[GW (G0W0 from PBE)] ZrOS in P-4m2: calculated VBM–CBM gap = 2.17 eV
[DFT-PBEsol] YScInN3 in P3m1: arithmetic mean of the Voigt and Reuss shear moduli = 106.0 GPa, Hill-averaged Young's modulus = 267.0 GPa, C11 = 355.2 GPa, C12 = 112.6 GPa, C13 = 97.67 GPa
[PET-OMAD-S (machine-learned potential)] tetragonal PtS, under +5.4% shear between [110] and [001] (remark: without LO-TO splitting): highest optical phonon frequency at Γ = 459 cm^-1
[DFT-PBEsol] monoclinic LaTaO4 in P21/c, -1.5% uniaxial deformation along [100]: cell length a = 7.513 Å, length of lattice vector b = 5.550 Å, cell parameter along the c axis = 7.800 Å, density = 7.979 g/cm^3, mean NN distance = 2.025 Å, minimum first-shell coordination distance d_min of O = 1.919 Å [observed: LaTaO4 (monoclinic P21/c): a = 7.701, b = 5.561 Å (ceramic, powder XRD, on the paper's own axes)]
[DFT-PBEsol] BaPbHf2O6 in P4/mmm, (001) biaxial strain, ε = -3%: ⟨σ∥⟩ (tension positive) = -14.10 GPa
[MACE-MPA-0 (machine-learned potential)] ReO3 in P6322, +3% biaxial strain in the (0001) plane: frequency of the lowest Γ-point optical mode (negative values denote imaginary frequencies) = 154.7 cm^-1
[DFT-PBEsol] RbLaAu4O8 in I-4, (001) biaxial strain, ε = -2.4% (remark: doubtful: the k-points may have missed a band edge, or a crossing of bands): CBM effective mass = 1.33 mₑ
[PET-OMat-S (machine-learned potential)] Pb7S4Se3 in R-3m, R-3m configuration, 43% heteroatomic pairs: E_f = -0.56 eV/atom
[vdW-DF-C09] NiBr2 in R-3m (remark: without LO-TO splitting): highest optical phonon frequency at Γ = 210 cm^-1
[DFT-PBE] ordered In0.75Ga0.25S in I422, P = 0.5 GPa (remark: doubtful: the gap is so narrow that the bands may be inverted): CBM effective mass = 0.40 mₑ
[GFN1-xTB (tight binding)] NbW3S8 in Imm2, -2% biaxial strain in the (010) plane: electronic density of states near the Fermi level (within about 0.4 eV) = 0.360 states/eV per atom, strain energy Es = 9.075 meV per atom, ⟨σ∥⟩ (tension positive) = -4.563 GPa
[DFT (LDA)] VMnB4 in Pmmm: electronic density of states near the Fermi level (within about 0.2 eV) = 0.436 states/eV per atom, DOS spin polarization near EF = 2.56 %, largest atomic spin magnetic moment = 1.469 μ_B
[DFT (LDA)] ordered Sc0.5In0.25Ga0.25N in Fmmm: E_f = -1.23 eV/atom
[GW (G0W0 from PBE)] ordered Ga0.5Al0.5N in P3m1, (11-20) biaxial strain, ε = -2.4%: calculated direct band gap = 4.093 eV
[revPBE] TaWMoP3 in P3m1 (remark: doubtful: it includes the strain energy of another functional's geometry): E_f = -0.62 eV/atom
[rigid-ion Morse (force field)] Sr2ZrTiO6 in Amm2 (remark: doubtful): K0 = 175 GPa